DFT results

strontium titanium trioxide (SrTiO3) (P4mm, no. 99) / LDA / static dielectric constant ε0 748.6; vs expt.: SrTiO3 (Pm-3m): static permittivity 310 (293 K)
Hf2TiS3Se3 (P3m1, no. 156) / MACE-MPA-0+D3(BJ) (machine-learned potential) / GH 24.01 GPa / Young's modulus (Voigt–Reuss–Hill average) 60.10 GPa / elastic stiffness coefficient c11 128.9 GPa / elastic stiffness coefficient c12 24.83 GPa / elastic stiffness coefficient c13 9.62 GPa / elastic stiffness coefficient c33 53.84 GPa
Zn2HfGeO6 (R3, no. 146) / PBE / volume 10.9 Å^3/atom
zinc metavanadate (ZnV2O6) (C2, no. 5), ε_[001] = +0.5%, uniaxial / PET-OMat-S (machine-learned potential) / volume 14.6 Å^3/atom; vs expt.: unstrained ZnV2O6 (C2): volume 11.07 Å³/atom (diffraction)
TiTaW2N4 (P2/m), at 2.5 GPa / PBEsol / volume 9.9 Å^3/atom
chlorargyrite (silver monochloride) / PBE / volume 22.0 Å^3/atom; vs expt.: volume 21.33 Å³/atom (diffraction)
rutile SnO2 (P42/mnm), +3% biaxial strain in the (001) plane, other dimensions held / RPBE (remark: without LO-TO splitting) / highest Γ-point phonon frequency 635 cm^-1; vs expt.: unstrained SnO2 (rutile, P42/mnm): highest zone-centre phonon 782 cm⁻¹ (single crystal, B2g)
half-Heusler yttrium palladium bismuthide / PBEsol / volume 24.2 Å^3/atom
PtLiGe2 (Pnnm, no. 58) / PBEsol / volume 15.7 Å^3/atom
ZrHfCN (Cm, no. 8) / PBE / average DOS within approximately ±0.2 eV of the Fermi level 0.241 states/eV per atom
ZrTa7Si8 (Amm2, no. 38) / PBEsol / average DOS within approximately ±0.4 eV of the Fermi level 0.395 states/eV per atom
AlB3N4 (P-4m2, no. 115), under biaxial strain of +3% in the (110) plane / GFN1-xTB (tight binding) (remark: doubtful) / electron effective mass m* 1.85 m0
Nb3V3As2 (R32) / SevenNet-l3i5 (machine-learned potential) / GH 81.36 GPa / Young's modulus (Voigt–Reuss–Hill average) 216.4 GPa / elastic stiffness coefficient c11 317.8 GPa / elastic stiffness coefficient c12 158.1 GPa / elastic stiffness coefficient c13 163.5 GPa / elastic stiffness coefficient c33 300.8 GPa
HfSnSSe3 (P3m1, no. 156), under biaxial strain of +1% in the (0001) plane / LDA / theoretical electronic band gap 0.28 eV
Ni2AuSn (P4/mmm, no. 123), under biaxial strain of +2.4% in the (001) plane / PBE / cell parameter a 4.234 Å / unit cell dimension c 3.364 Å / density ρ 11.92 g/cm^3 / average nearest-neighbour interatomic distance 2.704 Å / minimum first-shell distance around Au 2.704 Å / maximum first-shell bond length around gold 2.994 Å
ScInN2 (P2/m, no. 10) / PBE (remark: doubtful: it includes the strain energy of another functional's geometry) / E_f -0.74 eV/atom
Sc3SbSe3Te3 (Cm) / SevenNet-l3i5 (machine-learned potential) / B0 11 GPa
Ga3AlSb4 (Pm) / PET-OMat-S (machine-learned potential) / volume 30.1 Å^3/atom
thallium bismuth disulfide (TlBiS2) (R-3m, no. 166) / PBEsol (remark: doubtful: the gap is so narrow that the bands may be crossed or inverted) / theoretical Eg^dir 0.085 eV; vs expt.: band gap 0.4 eV
rubidium tribromoplumbate (RbPbBr3) (Pm-3m, no. 221), P = 2 GPa / PET-OMat-S (machine-learned potential) (remark: without LO-TO splitting) / highest Γ-point phonon frequency 123 cm^-1
ScIn3O6 (R3, no. 146) / PBE0 / theoretical electronic band gap 4.43 eV
MgRuSb2 (R3m, no. 160) / PW91 / average DOS within approximately ±0.2 eV of the Fermi level 0.753 states/eV per atom / avg. Fermi velocity vF 3.973 10⁵ m/s
K3AgO2 (Pn-3m, no. 224), P = 4 GPa / r2SCAN / theoretical Eg^dir 0.641 eV
2H-SiC (P63mc), -0.75% uniaxial strain along [11-20] / WC / hole eff. mass (directional harmonic avg.) 0.706 m0; vs expt.: unstrained SiC (α, hexagonal, P63mc): hole mass 1 m_e
2H-copper(I) gallium oxide (P6_3/mmc, no. 194), under biaxial strain of -1.5% in the (0001) plane / PBEsol+D3(BJ) (remark: without LO-TO splitting) / highest Γ-point phonon frequency 786 cm^-1; vs expt.: unstrained CuGaO2 (rhombohedral delafossite, R-3m): highest zone-centre phonon 729 cm⁻¹ (Raman spectroscopy)
BaSrZr2O6 (Amm2, no. 38) / HSE06@PBE / theoretical electronic band gap 5.07 eV
potassium metasilicate (K2SiO3) (C2/c, no. 15) / PBE / density ρ 2.275 g/cm^3 / average nearest-neighbour interatomic distance 1.990 Å / cell parameter a 5.977 Å / lattice constant b 11.03 Å / unit cell dimension c 7.088 Å / conventional-cell β 105.5 deg; vs expt.: K2SiO3 (phase not stated): density 2.27 g/cm³
AgCu2Ga (P4/mmm) / PBEsol / E_f -0.03 eV/atom
aluminium nitride (AlN) (F-43m, no. 216), under biaxial strain of -1% in the (111) plane / MACE-MPA-0+D3(BJ) (machine-learned potential) / lowest zone-center optical phonon frequency (negative if imaginary) 646.8 cm^-1
AuNaTe4 (P2/c, no. 13) / PBE / theoretical electronic band gap 0.41 eV
Hf3NbN4 (R-3m, no. 166), under biaxial strain of -1% in the (0001) plane / PBE / cell parameter a 3.160 Å / unit cell dimension c 31.43 Å / density ρ 12.55 g/cm^3 / average nearest-neighbour interatomic distance 2.235 Å / minimum first-shell distance around N 2.214 Å / maximum first-shell bond length around nitrogen 2.263 Å
Ti2SiGe3 (C222, no. 21) / PBEsol / maximum first-shell bond length around germanium 3.299 Å